First-principles data

Calculations on the (11-20) face of rhombohedral Sb (R-3m, no. 166) (t_film = 6.6 Å) with revPBE+D3(BJ) yield an IP of 4.44 eV.
When W0.5Mo0.5SSe (alloy, P63/mmc) is measured, the optical gap is 1.74 eV (nanostructure, UV-Vis absorbance). With PBE+D3(BJ), we obtain for ordered W0.5Mo0.5SSe (P-3m1, no. 164) a computed largest energy gap near the Fermi level of 0.293 eV and a computed E_gap (HOMO-LUMO) of 0.293 eV.
With r2SCAN+rVV10, we obtain for the (001) face of Cu4Ni (C2/m, no. 12) (t_film = 10.9 Å) an electronic DOS in a window of about ±0.2 eV centered on the Fermi energy of 0.466 states/eV per atom.
Calculations on a neutral Si vacancy in Ge2SiN4 (I-42d) (28-atom cell) with PBE yield a total spin magnetic moment of the cell of 4.001 μ_B and a maximum site-projected spin moment of 0.482 μ_B.